| formula | space group | method | remark | computed direct gap E_g,dir [eV] | experimental value |
|---|---|---|---|---|---|
| PtAs2 | Pa-3 | DFT-PBE | doubtful: the gap is so narrow that the bands may be crossed or inverted | 0.780 | - |
| Ca1 Cd2 P2 | P3̄m1, No. 164 | HSE06@PBE | - | 1.501 | band gap = 1.58 eV (powder, photoluminescence) |